DFT results

Ba<sub>2</sub>HfO<sub>4</sub> [I4/mmm] was studied in HSE06, where its calculated E<sub>g</sub>^dir equals 5.059 eV.
Within RPBE, CsYMoWO<sub>8</sub> [P3m1] is found to have a calculated E<sub>g</sub>^dir of 4.173 eV.
Within rev-vdW-DF2, WMo<sub>3</sub>O<sub>12</sub> [Pm] ((001) plane strained biaxially by +3%) is found to have a calculated E<sub>g</sub>^dir of 2.567 eV.
HfTiSi2O8 [I-4m2] (+1.2% biaxial strain in the (001) plane) was studied in HSEsol, where its calculated E<sub>g</sub>^dir equals 4.080 eV.
Experimentally, CdGeP2 (I-42d) has a band gap of 1.8 eV. chalcopyrite CdGeP2 [I-42d] was studied in HSE06@PBE, where its calculated E<sub>g</sub>^dir equals 1.623 eV.
Within PBE0, TiPb<sub>2</sub>S<sub>6</sub> [P-3m1] (+1.5% biaxial (0001) strain at constant perpendicular cell length) (remark: doubtful: the step to a band edge, which was taken from another method's bands, may not hold here) is found to have a calculated E<sub>g</sub>^dir of 1.770 eV.
GeSi2 [Cm] (+0.8% uniaxial strain along [010]) was studied in PBEsol, where its calculated E<sub>g</sub>^dir equals 0.249 eV.
TiSnSi2O8 [P3] (at 4.5 GPa) was studied in LDA, where its calculated E<sub>g</sub>^dir equals 3.522 eV.